Calculated properties

N12-SX run on NaYSTe [No. 160], same cell size and shape as YInSTe finished: calculated smallest valence-to-conduction band gap at the same k-point = 2.153 eV
DFT-LDA run on SrBaTe2 [No. 160] finished: calculated smallest valence-to-conduction band gap at the same k-point = 2.016 eV
r2SCAN0 run on GaAs [No. 136] finished: calculated smallest valence-to-conduction band gap at the same k-point = 2.236 eV [expt.: GaAs (zincblende, F-43m): band gap 1.43 eV]
HISS run on PbSnSi2S6 [No. 149] finished: calculated smallest valence-to-conduction band gap at the same k-point = 1.942 eV
AK13 run on PdSeO3 [P21/m], -2.4% biaxial strain in the (001) plane finished: calculated smallest valence-to-conduction band gap at the same k-point = 1.582 eV
HSE run on GeSe [No. 166] finished: calculated smallest valence-to-conduction band gap at the same k-point = 0.390 eV [expt.: GeSe (orthorhombic layered, Pnma): smallest direct gap 1.21 eV (300 K, photoreflectance)]
HSE run on SnCaO3 [No. 62] finished: calculated smallest valence-to-conduction band gap at the same k-point = 4.294 eV
DD-RSH-CAM run on 3R-MoSe2 [R3m], +2.4% biaxial strain in the (0001) plane, other dimensions held finished: calculated smallest valence-to-conduction band gap at the same k-point = 1.609 eV [expt.: unstrained MoSe2 (P63/mmc): smallest direct gap 1.54 eV (spectroscopic ellipsometry)]
DD-r2SCANH run on V2ScYO8 [No. 82], ε_biax = -1.5% in the (001) plane finished: calculated smallest valence-to-conduction band gap at the same k-point = 4.743 eV
r²SCAN run on Ge4RuP4 [No. 1] finished: calculated smallest valence-to-conduction band gap at the same k-point = 1.474 eV
HSE run on TaCu3S3Te [No. 160], +1.12% [0001]/[1-100] shear strain finished: calculated smallest valence-to-conduction band gap at the same k-point = 3.103 eV, E_strained − E_unstrained = 0.259 meV atom⁻¹, shearing stress = 0.323 GPa
GGA-PBEsol run on ZnCu2O4 [No. 141] finished: calculated smallest valence-to-conduction band gap at the same k-point = 0.508 eV
PBEsol+D3(BJ) run on Mg3HgS3Se [No. 160] finished: calculated smallest valence-to-conduction band gap at the same k-point = 1.137 eV
TM run on GeSiC2 [No. 187], at 4.5 gigapascals finished: calculated smallest valence-to-conduction band gap at the same k-point = 1.547 eV
rev-vdW-DF2 run on AuCs3Br2 [No. 139], same cell size and shape as Cs3AuI2 finished: calculated smallest valence-to-conduction band gap at the same k-point = 2.865 eV
HISS run on C3Ge2Si [P3m1] finished: calculated smallest valence-to-conduction band gap at the same k-point = 4.799 eV
WC run on SnPb3Te4 [No. 12] finished: calculated smallest valence-to-conduction band gap at the same k-point = 0.492 eV
HSE06+D3(BJ) run on Sn2HfSe6 [No. 148], [11-20] axis strained uniaxially by +3.6% finished: calculated smallest valence-to-conduction band gap at the same k-point = 0.936 eV, E_strained − E_unstrained = 9.085 meV atom⁻¹, stress along the uniaxial loading direction (positive for tension) = 3.236 GPa
HSE run on Ge2N2O [No. 36], [010] axis strained uniaxially by -1% finished: calculated smallest valence-to-conduction band gap at the same k-point = 4.588 eV
DD-RSH-CAM run on cubic SrF2 [No. 225], +1.5% [001]/[110] shear strain finished: calculated smallest valence-to-conduction band gap at the same k-point = 12.97 eV
HSE run on AlB2N3 [No. 156], ε_biax = +2% in the (11-20) plane finished: calculated smallest valence-to-conduction band gap at the same k-point = 5.516 eV
DD-r2SCANH run on Lu2Si2S7 [No. 12] finished: calculated smallest valence-to-conduction band gap at the same k-point = 3.605 eV
r2SCAN0 run on Ga5P3AsSb [R3m] finished: calculated smallest valence-to-conduction band gap at the same k-point = 1.496 eV
BLYP run on AlY3Sb4 [No. 160] finished: calculated smallest valence-to-conduction band gap at the same k-point = 0.665 eV